At the optB88-vdW level, ZrSSe [P3m1] (-2.4% [11-20] uniaxial strain) shows a calculated lowest direct bandgap of 0.995 eV.
At the HSE level, 4H-zinc sulfide (initial space group P63mc, form 1) shows a calculated lowest direct bandgap of 3.441 eV. In experiments on it, the band gap is 3.85 eV (4H).
At the HSE06@PBE level, BiNaSeTe [R3m] shows a calculated lowest direct bandgap of 1.972 eV.
According to PBE0@PBE, In2Mg2O5 [P63/mmc] (+2% (11-20) biaxial strain) has a calculated lowest direct bandgap of 3.736 eV.
At the HSE06@PBE level, BAlN2 [P3m1] shows a calculated lowest direct bandgap of 6.432 eV.
According to PBE0@PBE, Cd2ZnSeTe2 [P3m1] (+0.8% biaxial strain in the (10-10) plane) has a calculated lowest direct bandgap of 1.449 eV.
According to HSE, SnGeSiO6 [P2] has a calculated lowest direct bandgap of 4.525 eV.
At the HSE06@PBE level, zinc selenide (ZnSe) [P63mc] (in the unit cell of ZnS) shows a calculated lowest direct bandgap of 3.203 eV. In experiments on unstrained ZnSe (cubic, F-43m), the band gap is 2.8 eV.
According to HSE06@PBE, monoclinic sodium hydroxide [P21/m] (+0.75% (010) biaxial strain) has a calculated lowest direct bandgap of 4.790 eV.
At the GW (G₀W₀@PBE) level, rutile magnesium fluoride (+3% (001) biaxial strain) shows a calculated lowest direct bandgap of 10.90 eV. Measurements on unstrained MgF2 (P42/mnm) find a band gap of 12.2 eV.
At the WC level, potassium hexafluorobismuthate (KBiF6) [P42/mcm] (under 2 GPa) shows a calculated lowest direct bandgap of 2.336 eV.
At the GW (G₀W₀@LDA) level, B2AsSb [P-4m2] shows a calculated lowest direct bandgap of 1.462 eV.
According to r²SCAN, HfSi2O6 [C2] has a calculated lowest direct bandgap of 6.006 eV.
At the GW (G₀W₀@PBE) level, wurtzite magnesium telluride [P63mc] (under 2 GPa) shows a calculated lowest direct bandgap of 3.974 eV. In experiments on MgTe (β, wurtzite, P63mc) at ambient pressure, the band gap is 3.49 eV (direct).
According to PBE+D3(BJ), selenium (Se) [P3121] has a calculated lowest direct bandgap of 0.508 eV. In experiments on it, the smallest direct gap is 1.95 eV (at an unstated temperature).
According to PBEsol+D3, ZnCa2O2Cl2 [I4/mmm] (under 5 GPa) has a calculated lowest direct bandgap of 3.301 eV.
At the GW (G₀W₀@PBE) level, tetragonal hafnium oxide (+2% [001] uniaxial strain, lateral dimensions fixed) shows a calculated lowest direct bandgap of 6.259 eV. Experiment gives unstrained HfO2 (phase not stated) a smallest direct gap of 5.9 eV.
According to r²SCAN, a 2D slab of molybdenum disulfide (MoS2) (ε_xx = +3%, other strain components zero, x ∥ shortest lattice vector) has a calculated lowest direct bandgap of 1.622 eV.
According to GGA-PBE, ScKSTe [R3m] has a calculated lowest direct bandgap of 1.310 eV.
According to HSE, rhombohedral BiAlO3 [R3c] (at 2.5 GPa) has a calculated lowest direct bandgap of 4.045 eV.
According to GGA-PBEsol, B4AlNAs4 [R3m] has a calculated lowest direct bandgap of 0.943 eV.
At the HSE level, NbTaSc2O8 [P2] shows a calculated lowest direct bandgap of 5.241 eV.
At the r²SCAN level, α-lithium aluminate (-1% [0001] uniaxial strain) shows a calculated lowest direct bandgap of 7.648 eV.
At the GGA-PBE level, LiNaI6O16 [P-4] (under 2.5 GPa) shows a calculated lowest direct bandgap of 2.931 eV.